DFT results

Crystal	Symmetry	Case	observed	Method	Result
MnSe2Zn	P3m1	biaxial ε∥ = -2.4%, (11-20) plane	unstrained Zn0.5Mn0.5Se (alloy, wurtzite, P63mc): density = 4.7869 g/cm³ (X-ray density, X-ray diffraction)	DFT (PBEsol)	lattice constant a 3.999 Å; lattice constant c 6.482 Å; density 5.018 g/cm³; mean distance to the nearest neighbour 2.440 Å; shortest distance from Se to its first shell of neighbours 2.422 Å; longest distance from Se to its first shell of neighbours 2.486 Å
GeNi2Pt2Si3	P4mm	-	-	DFT (PBE)	lattice constant a 3.358 Å; lattice constant c 9.822 Å; density 9.962 g/cm³; mean distance to the nearest neighbour 2.351 Å; shortest distance from Pt to its first shell of neighbours 2.405 Å; longest distance from Pt to its first shell of neighbours 2.977 Å
Al5As4InP2	Pmm2	biaxial ε∥ = +2.4%, (010) plane	-	DFT (PBEsol)	lattice constant a 4.108 Å; lattice constant b 3.962 Å; lattice constant c 17.43 Å; density 3.578 g/cm³; mean distance to the nearest neighbour 2.460 Å; shortest distance from In to its first shell of neighbours 2.548 Å
FeS2Se2Ta	P-6m2	-	-	rVV10	lattice constant a 3.355 Å; lattice constant c 12.19 Å; density 6.416 g/cm³; mean distance to the nearest neighbour 2.468 Å
As4S4SeTe	Imm2	uniaxial strain ε = +3% along [100]	-	r2SCAN+D3(BJ)	lattice constant a 6.484 Å; lattice constant b 6.337 Å; lattice constant c 14.20 Å; density 3.611 g/cm³; mean distance to the nearest neighbour 2.337 Å; shortest distance from As to its first shell of neighbours 2.264 Å
F4LaRb	R-3m	biaxial ε∥ = +0.8%, (0001) plane	-	DFT-LDA	lattice constant a 4.185 Å; lattice constant c 21.15 Å; density 4.664 g/cm³; mean distance to the nearest neighbour 2.402 Å; shortest distance from Rb to its first shell of neighbours 2.733 Å; longest distance from Rb to its first shell of neighbours 3.024 Å
Ta2O5 (tantalum(V) oxide)	Cmmm	uniaxial strain ε = -1.5% along [100]	unstrained Ta2O5 (orthorhombic): density = 8.27 g/cm³	DFT (PBE)	lattice constant a 3.813 Å; lattice constant b 13.26 Å; lattice constant c 3.893 Å; density 7.456 g/cm³; mean distance to the nearest neighbour 1.944 Å; shortest distance from O to its first shell of neighbours 1.915 Å
trirutile Cr2O6W	P42/mnm	-	a = 4.571, c = 8.853 Å (diffraction)	PBE+U	lattice constant a 4.657 Å; lattice constant c 9.103 Å
Al2Ga3InN6	P3m1	biaxial ε∥ = -0.75%, (0001) plane	-	DFT (PBEsol)	lattice constant a 3.186 Å; lattice constant c 15.80 Å; density 5.522 g/cm³; mean distance to the nearest neighbour 1.933 Å; shortest distance from N to its first shell of neighbours 1.868 Å; longest distance from N to its first shell of neighbours 2.168 Å
O6SnSr2Ti	Fm-3m	under an applied pressure of 3 GPa	-	DFT (PBE)	lattice constant a 8.004 Å; density 5.670 g/cm³; mean distance to the nearest neighbour 2.138 Å; shortest distance from O to its first shell of neighbours 1.953 Å; longest distance from O to its first shell of neighbours 2.049 Å; change in volume -1.835 %
antifluorite diberyllium carbide	-	-	a = 4.34 Å (CaF2 type), density = 2.44 g/cm³ (X-ray)	DFT (PBEsol)	lattice constant a 4.313 Å; density 2.486 g/cm³; mean distance to the nearest neighbour 1.868 Å
AuCuCl2	R3m	at 1.5 GPa	-	DFT (PBE)	lattice constant a 3.653 Å; lattice constant c 22.13 Å; density 6.456 g/cm³; mean distance to the nearest neighbour 2.284 Å